First-principles data

## CdMnTe2 (Cmmm, #65), +2% equibiaxial strain in (100)
PBE0 results
theoretical energy gap: 0.00 eV
expt.: unstrained CdMnTe2 (alloy, F-43m): band gap = 2.2 eV (293 K, optical absorption edge)

## Sr2Hf2O5Te (I422, #97), under an applied pressure of 2 GPa
GLLB-SC results
theoretical energy gap: 3.43 eV

## SnGeO4 (Cmmm)
DFT-PBE results
remark: doubtful: the result may owe much to the strain of another method's geometry
theoretical energy gap: 1.03 eV

## alpha-cesium chloride, +1.5% equibiaxial strain in (001)
DFT-PBEsol results
theoretical energy gap: 5.05 eV
expt.: unstrained CsCl (CsCl type, Pm-3m): band gap = 8.3 eV (mostly low-temperature values)

## Sc3Al2N5 (R-3m), -1.5% biaxial strain in the (0001) plane
revTPSS results
theoretical energy gap: 0.44 eV

## hexagonal boron nitride, -1% equibiaxial strain in (0001)
GW (G₀W₀@PBE) results
theoretical energy gap: 5.22 eV
expt.: unstrained BN (hexagonal, P63/mmc): band gap = 5.96 eV (indirect)

## cadmium sulfate (Cmcm, #63), constrained to the CaSO4 lattice
DFT-PBEsol results
theoretical energy gap: 2.97 eV

## SnZnO2 (P4/nmm, #129)
SCAN results
theoretical energy gap: 0.20 eV

## NbWS4 (P-6m2, #187), -1% equibiaxial strain in (0001)
DFT (LDA) results
theoretical energy gap: 0.00 eV

## β-yttrium disilicate (C2/m, #12), +0.8% [001] uniaxial strain
DFT-PBE results
theoretical energy gap: 4.88 eV

## Hf3S5Te, atomically thin sheet, isotropic in-plane strain of +6%
HSE06@PBE results
theoretical energy gap: 2.44 eV

## RuFeS4 (P2/m, #10)
DFT-HSE06 results
theoretical energy gap: 1.82 eV